Formula	Symmetry	Case	experimental value	Theory	Remark	Result
Pb2SeSn2Te3	#65	-	-	mBJ	-	theoretical band gap 0.2 eV
Hf3O8Ti	#166	-	-	rSCAN	-	hole effective mass mh* harmonically averaged over directions 0.750 m0
Ag5La4Zn	#38	-	-	DFT-r2SCAN	-	mean atomic volume 26 Å³/atom
dicalcium ruthenate	#64	at 8 GPa	Ca2RuO4 (Pbca) at ambient pressure: volume 12.69 Å³/atom (diffraction)	DFT-r2SCAN	-	mean atomic volume 12 Å³/atom
PdTi	#221	at 16 GPa	-	EAM (force field)	-	elastic stiffness constant C11 215.7 GPa; elastic stiffness constant C12 216.6 GPa; elastic stiffness constant C44 107.9 GPa
Hf2Pt3Si4	#164	-	-	SCAN	-	mean atomic volume 18 Å³/atom
U3RuRh2Sn3	P-6	-	-	DFT-PBEsol	-	theoretical band gap 0.0 eV
AlCuNi	#74	at 4.5 GPa	-	v2-sregTM	-	mean density of states in a window of roughly ±0.2 eV centred on EF 0.495 states/eV per atom
As2Ga5N3	#160	-	-	PET-OMAD-S (machine-learned potential)	-	formation enthalpy -0.2 eV per atom
CrCu3La2P4	#115	-	-	DFT-PBEsol	-	ρ 6.509 g/cm3; mean nearest-neighbour (NN) spacing 2.516 Å; unit-cell edge length a 4.172 Å; lattice constant c 9.446 Å; Cu-site bond distance averaged over the first neighbor shell 2.382 Å
HfO8SiSn2	#59	-	-	DFT-PBEsol	-	mean atomic volume 11 Å³/atom
AuMgZr	#129	-	-	mTASK	-	mean density of states in a window of roughly ±0.2 eV centred on EF 0.290 states/eV per atom
AgPbSm	#186	-	-	rMS-RPBEl	doubtful	mean density of states in a window of roughly ±0.2 eV centred on EF 2.743 states/eV per atom
AsSbY2	#156	-	-	DFT-r2SCAN	-	ρ 5.621 g/cm3; mean nearest-neighbour (NN) spacing 2.998 Å
BaIn3Mg	#119	at 2 GPa	-	DFT-HSE06	-	mean density of states in a window of roughly ±0.2 eV centred on EF 0.248 states/eV per atom
C10H6Tl2F4N4	#12	-	-	GLLB-SC	-	average electron effective mass 2.70 m0